DFT results

Crystal & Space group & System & Method & Atomic volume [Å^3/atom] & measured \\
\hline
CdHgSe3Zn & Cc, No. 9 & - & DFT (PBEsol) & 26.3 & - \\
YInO3 & R3c & - & r2SCAN meta-GGA & 13.6 & YInO3 (P63cm): volume = 13.86 Å³/atom (diffraction) \\
aluminum(III) oxide & R3m, No. 160 & +1.2% biaxial strain in the (10-10) plane & rMS-RPBEl & 9.4 & unstrained Al2O3 (R-3c): volume = 8.47 Å³/atom (diffraction) \\
HfMoTi2Si4 & Pm & - & HISS+SOC & 14.7 & - \\